DFT results

formula  space group  system  theory  remark  result  measured
CaInGeH  P3m1, #156  -  PBEsol  -  electron effective mass m* 0.25 m_e  -
InSnBi  Cm  -  PBEsol  -  average volume per atom 27.5 Å³/atom  -
HgPtCl₆  C2/m, #12  -  LDA  -  electron effective mass m* 0.94 m_e  -
BaSrPt  I4mm, #107  -  PBEsol  without LO-TO splitting  highest optical phonon frequency at Γ 133 cm-1  -
BaCdOPo  P63mc  +1.5% biaxial strain in the (10-10) plane  vdW-DF2  -  average volume per atom 33.2 Å³/atom  -
Ca₂MgTeO₆  C2/m, #12  -  PBEsol  -  average high-frequency dielectric constant 3.768; directionally averaged long-wavelength refractive index 1.941  -
V₅Ag  Cmmm, #65  -  PBEsol  without LO-TO splitting  highest optical phonon frequency at Γ 297 cm-1  -
Ag2CdGeS2Te2  Fmm2  -  LDA  -  lowest optical-branch frequency at the BZ center (negative for an imaginary mode) 16.17 cm-1  -
TiSnGe₂O₈  Imm2, #44  -  PBEsol  -  calculated energy band gap 1.59 eV  -
MgRh₅  P-62m, #189  (0001) biaxial strain, ε = -1%  r2SCAN  -  DOS within ~0.2 eV of E_F 1.147 states/eV per atom; energy relative to the unstrained structure 3.744 meV per atom; mean in-plane stress σ_∥ (positive = tensile) -4.216 GPa  -
SO2  P212121  at 4 GPa  r2SCAN+D3(BJ)  without LO-TO splitting  highest optical phonon frequency at Γ 1324 cm-1  SO2 (Aea2) at ambient pressure: highest zone-centre phonon 1322 cm⁻¹ (infrared absorption)
LaPd₂Au₂Ag  Imm2, #44  -  BEEF-vdW  -  average volume per atom 20.4 Å³/atom  -